Calculated properties

1. trigonal Ge₃SeTe₂ (space group No. 164): DFT-r2SCAN volume per atom 25 Å³/atom
2. rutile MgF₂, -1.2% (001) biaxial strain: DFT-PBEsol volume per atom 11 Å³/atom; vs experiment: unstrained MgF2 (P42/mnm): volume 10.87 Å³/atom (diffraction)
3. tetragonal EuNi₄Cd₂ (space group No. 140): PBE+U volume per atom 18 Å³/atom
4. orthorhombic MgZn₂O₃ (space group No. 20): AM05 volume per atom 12 Å³/atom